CuBiSeO [P4/nmm, no. 129], (100) surface plane, 9.7 Å film by LDA+U (remark: doubtful: the gap is so narrow that the bands may be crossed or inverted) -> theoretical E$_g$ (direct) 0.030 eV
Al$_2$LiNaSe$_4$ [C222$_1$, no. 20] by HSE06@PBE -> theoretical E$_g$ (direct) 3.545 eV
trisodium bismuthide, thin film exposing the (10$\bar{1}$0) face, about 9 Å thick, with Li for the outermost Na by GGA-PBEsol (remark: doubtful: the gap is so narrow that the bands may be crossed or inverted) -> theoretical E$_g$ (direct) 0.041 eV
1T-hafnium disulphide, nanosheet, 1 layer by LDA -> theoretical E$_g$ (direct) 1.985 eV
scandium(III) oxide [P$\bar{3}$m1, no. 164], (0001) surface plane, 11.1 Å film by r²SCAN -> theoretical E$_g$ (direct) 4.498 eV; vs measured: bulk Sc2O3 (cubic, Ia-3): band gap 6.0 eV
SnSi$_5$ [P3m1, no. 156], (11$\bar{2}$0) surface plane, 8.0 Å film, hydrogen-capped by GGA-PBE -> theoretical E$_g$ (direct) 1.200 eV
SiGe [Ama2] by WC -> theoretical E$_g$ (direct) 0.437 eV
monoclinic AlGaO$_3$, (001) surface plane, 11.1 Å film by HSE06@PBE -> theoretical E$_g$ (direct) 3.686 eV; vs measured: AlGaO3 (alloy, R-3c): band gap 6.45 eV (film, XPS energy-loss onset)
Rb$_2$Se$_3$ [Cmc2$_1$, no. 36], (110) surface plane, 6.2 Å film by PBE+D3 -> theoretical E$_g$ (direct) 1.431 eV
hexagonal-diamond germanium, (0001) surface plane, 16.5 Å film, hydrogen-capped by rSCAN -> theoretical E$_g$ (direct) 0.282 eV
Zn$_2$CdTe$_3$ [P3m1, no. 156], (11$\bar{2}$0) surface plane, 6.5 Å film by PBE0@PBE -> theoretical E$_g$ (direct) 3.264 eV
ZnMgO$_2$ [P3m1, no. 156], (11$\bar{2}$0) surface plane, 8.2 Å film by r²SCAN -> theoretical E$_g$ (direct) 2.638 eV; vs measured: ZnMgO2 (alloy, P63mc): band gap 4.5 eV (film)
Al5PAs3Sb [R3m], (11-20) surface, 6.1 Å film by HSE -> theoretical E$_g$ (direct) 0.765 eV
Pt$_2$SnS$_2$Se$_4$ [C2, no. 5], nanosheet, 2 layers by HSE06@PBE -> theoretical E$_g$ (direct) 1.970 eV
SnPbSTe [Pmmn, no. 59], (100) surface plane, 8.7 Å film by r²SCAN -> theoretical E$_g$ (direct) 0.700 eV
HgCdS$_2$ [Pca2$_1$, no. 29], (100) surface plane, 3.6 Å film by HSE06@PBE -> theoretical E$_g$ (direct) 2.267 eV
laurionite-type HPbOBr, (100) surface plane, 7.3 Å film by HSE06@PBE -> theoretical E$_g$ (direct) 4.210 eV
HfPtSSe3 [Cm], sheet, 4 layers by HSEsol -> theoretical E$_g$ (direct) 1.592 eV
AlGa$_2$P$_2$As [Cm, no. 8], (010) surface plane, 3.9 Å film by GGA-PBEsol -> theoretical E$_g$ (direct) 1.948 eV
NiAs-type magnesium telluride [P6$_3$/mmc, no. 194], (10$\bar{1}$0) surface plane, 11.0 Å film by LDA -> theoretical E$_g$ (direct) 1.568 eV; vs measured: bulk MgTe (zincblende, F-43m): band gap 3.4 eV (direct, low temperature)
Pb3CdTe4 [R-3m], (11-20) surface, 4.5 Å film by GGA-PBE -> theoretical E$_g$ (direct) 1.204 eV
HgCdSe$_2$ [P3m1, no. 156], (11$\bar{2}$0) surface plane, 8.7 Å film by GGA-PBEsol -> theoretical E$_g$ (direct) 1.119 eV
Li2MgZrO4 [I-4m2], (100) surface, 10.5 Å film by HSE -> theoretical E$_g$ (direct) 4.767 eV
Pb₃SSeTe [P3m1], (112̄0) slab, film thickness 6.4 Å by HSE06@PBE -> theoretical E$_g$ (direct) 1.147 eV